Computed values

KNi2S2 [I4/mmm] by HSE06 hybrid DFT (remark: doubtful: it relaxed to a cell whose proportions differ from the given one's by over 8%) -> enthalpy of formation -0.6 eV atom⁻¹
Sc$_{8}$B$_{2}$N$_{2}$Se$_{3}$S [C2/m, monoclinic] by r2SCAN meta-GGA -> D$_{calc}$ 4.308 g/cm3, avg. NN distance r$_{NN}$ 2.451 Å, cell length a 12.25 Å, length of lattice vector b 7.010 Å, c-axis length 7.339 Å, cell angle beta (conventional cell) 123.9 °
Cd2Hg4S3Se3 [Cm] by N12 -> volume per atom 27 Å^3/atom
ZrTiPd$_{2}$Si$_{4}$ [Pm, monoclinic], (001) in-plane biaxial strain of -1.5% by PET-OMat-S (machine-learned potential) -> volume per atom 16 Å^3/atom
Sr$_{2}$MnTaO$_{6}$ [Fm$\bar{3}$m, cubic] by r2SCAN meta-GGA -> DOS within ~0.2 eV of E$_{F}$ 0.164 states/eV per atom, spin polarization ratio near the Fermi energy 100 %, largest atomic spin magnetic moment 3.722 μB
Sn$_{3}$CuAu$_{2}$ [R$\bar{3}$c, rhombohedral] by MS2 (remark: doubtful: it includes the strain energy of another functional's geometry) -> enthalpy of formation -0.2 eV atom⁻¹
In$_{2}$BiSe [P4/mmm, tetragonal] by HSE06 hybrid DFT -> DOS within ~0.2 eV of E$_{F}$ 0.308 states/eV per atom, average Fermi velocity 10.74 10⁵ m/s, Hill-averaged shear modulus G$_{H}$ 26.33 GPa, Hill-averaged Young's modulus 67.68 GPa, single-crystal elastic constant C11 87.64 GPa, single-crystal elastic constant C12 48.53 GPa
simple cubic P by r2SCAN+D3(BJ) -> volume per atom 14 Å^3/atom; vs expt.: P (Cmce): volume = 19.03 Å³/atom (293 K, diffraction)